Computed values

GGA-PBE predicts that ordered Ba0.5Sr0.5Si2 (P-3m1) has a second-order elastic constant C33 of 69.80 GPa and a second-order elastic constant C44 of 44.72 GPa.
GGA-PBEsol gives ordered Ga0.5Al0.5As (P-4m2) (at the lattice parameters of GaAlP2) a second-order elastic constant C33 of 150.1 GPa and a second-order elastic constant C44 of 55.45 GPa.
GGA-PBE predicts that Ruddlesden-Popper HfSr2O4 (P = 4 GPa) has a second-order elastic constant C33 of 259.1 GPa and a second-order elastic constant C44 of 63.05 GPa.
r²SCAN predicts that rhombohedral CsGeBr3 has a second-order elastic constant C33 of 15.49 GPa, a second-order elastic constant C44 of 8.99 GPa, a νH of 0.218, a polycrystalline longitudinal elastic wave velocity vl of 2.271 km/s, a shear sound speed (polycrystalline) of 1.364 km/s and an elastic Debye temperature θD of 135.6 K.
PBE+D3(BJ) predicts that Bi2SeTe2 (R3m) has a second-order elastic constant C33 of 50.47 GPa, a second-order elastic constant C44 of 34.52 GPa and a νH of 0.249.
GGA-PBE predicts that ordered Ge0.1Si0.9 (I-4m2) has a second-order elastic constant C33 of 148.1 GPa, a second-order elastic constant C44 of 72.74 GPa and an orientationally averaged effective hole mass (harmonic average) of 0.206 m_e.
GGA-PBEsol gives TaN (P-6m2) (at the lattice parameters of WN) a second-order elastic constant C33 of 953.3 GPa and a second-order elastic constant C44 of 301.1 GPa.
GGA-PBE predicts that InScO3 (R32) has a second-order elastic constant C33 of 213.0 GPa, a second-order elastic constant C44 of 63.97 GPa, a νH of 0.320, a polycrystalline longitudinal elastic wave velocity vl of 6.741 km/s, a shear sound speed (polycrystalline) of 3.470 km/s and an elastic Debye temperature θD of 495.3 K.
PBE+D3(BJ) predicts that InTe (R3m) has a second-order elastic constant C33 of 32.89 GPa, a second-order elastic constant C44 of 11.10 GPa and a νH of 0.261.
r²SCAN gives YScAlN3 (P3m1) a second-order elastic constant C33 of 449.0 GPa, a second-order elastic constant C44 of 127.0 GPa, a νH of 0.252, a polycrystalline longitudinal elastic wave velocity vl of 8.642 km/s, a shear sound speed (polycrystalline) of 4.973 km/s and an elastic Debye temperature θD of 730.1 K.
LDA predicts that In2AlSb3 (P3m1) has a second-order elastic constant C33 of 94.32 GPa, a second-order elastic constant C44 of 22.53 GPa, a νH of 0.281, a Vickers hardness HV from an empirical formula of 3.850 GPa, a polycrystalline longitudinal elastic wave velocity vl of 3.935 km/s and a shear sound speed (polycrystalline) of 2.173 km/s.
GGA-PBEsol gives Sc2GaN3 (P-3m1) a second-order elastic constant C33 of 431.5 GPa and a second-order elastic constant C44 of 99.10 GPa.
GGA-PBE gives Ti2SnCaO6 (P4/mmm) a second-order elastic constant C33 of 302.6 GPa and a second-order elastic constant C44 of 88.68 GPa.
GGA-PBE gives InSrN (P42/mmc) (on the lattice of LiSrN) a second-order elastic constant C33 of 121.4 GPa, a second-order elastic constant C44 of 54.24 GPa, a νH of 0.289, a polycrystalline longitudinal elastic wave velocity vl of 5.592 km/s, a shear sound speed (polycrystalline) of 3.046 km/s and an elastic Debye temperature θD of 384.0 K.
r²SCAN gives K2PdC2 (P-3m1) a second-order elastic constant C33 of 261.3 GPa, a second-order elastic constant C44 of 5.96 GPa and a νH of 0.311.
GGA-PBE predicts that ordered Al0.5In0.5N (R-3m) has a second-order elastic constant C33 of 444.0 GPa, a second-order elastic constant C44 of 111.0 GPa, a νH of 0.243, a polycrystalline longitudinal elastic wave velocity vl of 7.421 km/s, a shear sound speed (polycrystalline) of 4.321 km/s and an elastic Debye temperature θD of 647.3 K.
PBEsol+D3(BJ) predicts that Sb2STe2 (R3m) has a second-order elastic constant C33 of 73.66 GPa, a second-order elastic constant C44 of 51.66 GPa and a νH of 0.253.
GGA-PBEsol predicts that ScIn2GaO6 (R3) has a second-order elastic constant C33 of 239.8 GPa, a second-order elastic constant C44 of 67.76 GPa, a νH of 0.328, a polycrystalline longitudinal elastic wave velocity vl of 6.620 km/s, a shear sound speed (polycrystalline) of 3.350 km/s and an elastic Debye temperature θD of 492.5 K.
r²SCAN gives InGa2PSb2 (I-4m2) a second-order elastic constant C33 of 91.43 GPa, a second-order elastic constant C44 of 39.24 GPa, a νH of 0.264, a Vickers hardness HV from an empirical formula of 4.924 GPa, a polycrystalline longitudinal elastic wave velocity vl of 4.383 km/s and a shear sound speed (polycrystalline) of 2.482 km/s.
r²SCAN gives In2LaN3 (P-3m1) a second-order elastic constant C33 of 280.9 GPa and a second-order elastic constant C44 of 63.75 GPa.
GFN1-xTB (tight binding) predicts that MoW2SnS8 (P3m1) (remark: doubtful: it relaxed to a cell whose proportions differ from the given one's by over 8%) has a second-order elastic constant C33 of 101.3 GPa, a second-order elastic constant C44 of 4.26 GPa and a νH of 0.332.
GGA-PBEsol predicts that Zn2CdS3 (P63mc) has a second-order elastic constant C33 of 136.0 GPa and a second-order elastic constant C44 of 21.85 GPa.
r²SCAN gives ordered Ga0.75Al0.25P (P-4m2) (at the lattice parameters of Ga3AlAs4) a second-order elastic constant C33 of 101.9 GPa, a second-order elastic constant C44 of 58.51 GPa, a νH of 0.137, a polycrystalline longitudinal elastic wave velocity vl of 5.979 km/s, a shear sound speed (polycrystalline) of 3.877 km/s and an elastic Debye temperature θD of 446.6 K.
GGA-PBE predicts that ordered Sc0.5Ga0.5N (P3m1) (at the lattice parameters of InGaN2) has a second-order elastic constant C33 of 199.3 GPa, a second-order elastic constant C44 of 46.16 GPa, a νH of 0.286, a polycrystalline longitudinal elastic wave velocity vl of 6.815 km/s, a shear sound speed (polycrystalline) of 3.728 km/s and an elastic Debye temperature θD of 514.7 K.
PBE+D3 predicts that defect chalcopyrite Ga2CdTe4 has a second-order elastic constant C33 of 43.40 GPa, a second-order elastic constant C44 of 23.02 GPa, a νH of 0.266, a polycrystalline longitudinal elastic wave velocity vl of 2.980 km/s, a shear sound speed (polycrystalline) of 1.682 km/s and an elastic Debye temperature θD of 174.5 K.
r²SCAN gives TaS4 (P4/mcc) a second-order elastic constant C33 of 188.5 GPa, a second-order elastic constant C44 of 44.91 GPa, a νH of 0.204, a polycrystalline longitudinal elastic wave velocity vl of 5.355 km/s, a shear sound speed (polycrystalline) of 3.265 km/s and an elastic Debye temperature θD of 403.9 K.
GGA-PBE predicts that GaAlP2 (P-4m2) has a second-order elastic constant C33 of 124.6 GPa and a second-order elastic constant C44 of 62.21 GPa.
r²SCAN gives GaIn2P2As (P3m1) a second-order elastic constant C33 of 141.4 GPa, a second-order elastic constant C44 of 31.84 GPa, a νH of 0.273, a Vickers hardness HV from an empirical formula of 5.541 GPa, a polycrystalline longitudinal elastic wave velocity vl of 4.911 km/s and a shear sound speed (polycrystalline) of 2.743 km/s.
GGA-PBEsol gives SrTi2SnO6 (P4/mmm) a second-order elastic constant C33 of 333.5 GPa and a second-order elastic constant C44 of 100.4 GPa.
PBE+D3(BJ) predicts that Se (P3121) has a second-order elastic constant C33 of 98.39 GPa, a second-order elastic constant C44 of 37.37 GPa and a νH of 0.220. In the lab, it shows a C33 of 76.1 GPa (trigonal, single crystal, 298 K), a C44 of 18.3 GPa (single crystal) and a Poisson's ratio of 0.27 (trigonal, isotropic value calculated from elastic data).
r2SCAN+D3(BJ)-ATM predicts that AlBNP (P3m1) has a second-order elastic constant C33 of 412.2 GPa, a second-order elastic constant C44 of 89.27 GPa, a νH of 0.213, a polycrystalline longitudinal elastic wave velocity vl of 10.74 km/s, a shear sound speed (polycrystalline) of 6.487 km/s and an elastic Debye temperature θD of 949.2 K.
GGA-PBEsol gives MgHgSeTe (R3m) a second-order elastic constant C33 of 61.00 GPa, a second-order elastic constant C44 of 11.15 GPa, a νH of 0.354, a polycrystalline longitudinal elastic wave velocity vl of 3.201 km/s, a shear sound speed (polycrystalline) of 1.523 km/s and an elastic Debye temperature θD of 163.3 K.